Calculated properties

| compound | symmetry | functional | calculated band-gap energy [eV] | lab value |
|---|---|---|---|---|
| hexagonal La₂O₂S | - | DD-r²SCANH with spin-orbit coupling | 4.7 | - |
| Sr₂SnO₄ | P4₂/ncm, No. 138 | an optimally tuned hybrid with spin-orbit coupling | 5.5 | Sr2SnO4 (Cmce): optical gap 4.6 eV (roughly, at an unstated temperature, by optical absorption) |